{"compound": "ZrPtS2Se2", "space_group": "C2/m", "system": "+1% biaxial strain in the (100) plane", "method": "CHGNet 0.3.0+D3(BJ) (machine-learned potential)", "energy relative to the unstrained cell [meV/atom]": 0.738, "mean in-plane stress, positive in tension [GPa]": 0.444}
{"compound": "Sc5AlIn2N8", "space_group": "P2", "system": "-1.5% biaxial strain in the (001) plane", "method": "DFT (PBEsol)", "electron effective mass [electron masses]": 0.45}
{"compound": "Fe7Pd intermetallic", "space_group": "No. 229", "method": "DFT (PBE)", "magnetic moment [μB per atom]": 2.14}
{"compound": "SnSiO4", "space_group": "No. 7", "system": "biaxially strained by -2% in the (001) plane", "method": "HSE06@PBE", "computed smallest direct gap [eV]": 4.603}
{"compound": "magnesium zinc oxide (MgZn5O6)", "space_group": "No. 8", "method": "rigid-ion Morse (force field)", "volume [Å³ per atom]": 11.7}
{"compound": "W3MoS2Se6", "space_group": "No. 156", "method": "rev-vdW-DF2", "volume [Å³ per atom]": 20.1}
{"compound": "Al4TeSeS2", "space_group": "P3m1", "method": "rVV10", "bulk modulus [GPa]": 32}
{"compound": "FeCoPtNi intermetallic", "space_group": "No. 47", "system": "[001] axis strained by +1.6%, remaining dimensions unchanged", "method": "PET-OMat-S (machine-learned potential)", "energy relative to the unstrained cell [meV/atom]": 2.906, "uniaxial stress, positive in tension [GPa]": 4.630}
{"compound": "Ti2Sn intermetallic", "space_group": "No. 194", "system": "biaxially strained by -1% in the (0001) plane", "method": "TPSS", "remark": "doubtful", "density of states within about 0.2 eV of the Fermi level [states/eV per atom]": 0.562}
{"compound": "tantalum molybdenum sulfide (TaMoS4)", "space_group": "No. 187", "system": "biaxially strained by -2.4% in the (0001) plane", "method": "vdW-DF-cx", "computed band gap [eV]": 0.00}
{"compound": "HfW3O8", "space_group": "C2/m", "method": "DFT (PBEsol)", "formation energy [eV per atom]": -2.27}
{"compound": "MnZnTiO4", "space_group": "Imma", "system": "-1.5% uniaxial strain along [001]", "method": "rigid-ion Morse (force field)", "volume [Å³ per atom]": 11.2}
{"compound": "Al2SeS", "system": "sheet, +1% biaxial strain in its plane", "method": "DFT (PBE)", "electron affinity [eV]": 3.94}
{"compound": "BaSrCoNiO5", "space_group": "No. 47", "system": "at p = 2 GPa", "method": "DFT (PBE)", "lattice constant a [Å]": 3.753, "lattice constant b [Å]": 5.541, "lattice constant c [Å]": 5.562, "density [g/cm³]": 6.067, "mean distance to the nearest neighbour [Å]": 2.056, "shortest distance from Ba to its first shell of neighbours [Å]": 2.753}
{"compound": "bismuth vanadium carbide (BiVC2)", "space_group": "No. 160", "method": "MACE-MPA-0+D3(BJ) (machine-learned potential)", "remark": "without LO-TO splitting", "highest zone-center phonon [cm⁻¹]": 530}
{"compound": "cubic GeTe", "space_group": "Fm-3m", "method": "r2SCAN+rVV10", "volume [Å³ per atom]": 26.4, "experiment": "volume 27.16 Å³/atom (diffraction)"}
{"compound": "hexagonal cadmium(II) telluride", "system": "(11-20) plane strained biaxially by +2%, remaining dimensions unchanged", "method": "bond-order (force field)", "energy relative to the unstrained cell [meV/atom]": 6.981, "mean in-plane stress, positive in tension [GPa]": 1.567}
{"compound": "Ti4NbN5", "space_group": "C2/m", "system": "+1.5% biaxial strain in the (100) plane", "method": "DFT (PBE)", "longest distance from Nb to its first shell of neighbours [Å]": 2.206, "strain normal to the (100) plane [%]": -1.039}
{"compound": "CoSi", "space_group": "Pmmn", "method": "TPSS", "density of states within about 0.2 eV of the Fermi level [states/eV per atom]": 0.536, "mean Fermi velocity [10⁵ m/s]": 3.152, "spin polarisation near the Fermi level [%]": 9.42, "largest spin moment on one atom [μB]": 0.458}
{"compound": "magnesium zinc selenide (MgZnSe2)", "space_group": "No. 156", "system": "biaxially strained by +0.8% in the (0001) plane", "method": "PBE0@PBE", "computed band gap [eV]": 3.33}
{"compound": "vanadium tin sulfide (VSn3S8)", "system": "two-dimensional crystal, under an in-plane biaxial strain of +0.75%", "method": "RPBE", "computed band gap [eV]": 0.00}
{"compound": "InB5N6", "space_group": "No. 187", "method": "rVV10", "formation energy [eV per atom]": 0.44}
{"compound": "indium monophosphide", "system": "[110] axis strained by -3%, remaining dimensions unchanged", "method": "PET-OMat-S (machine-learned potential)", "energy relative to the unstrained cell [meV/atom]": 8.186, "uniaxial stress, positive in tension [GPa]": -3.380}
{"compound": "Cd4SeSTe2", "space_group": "No. 6", "method": "Stillinger-Weber (force field)", "shear modulus (Hill average) [GPa]": 25.26, "Young's modulus (Hill average) [GPa]": 64.50, "Poisson's ratio (Hill average)": 0.277, "longitudinal speed of sound in a polycrystal [km/s]": 3.803, "transverse speed of sound in a polycrystal [km/s]": 2.113, "elastic Debye temperature [K]": 225.7}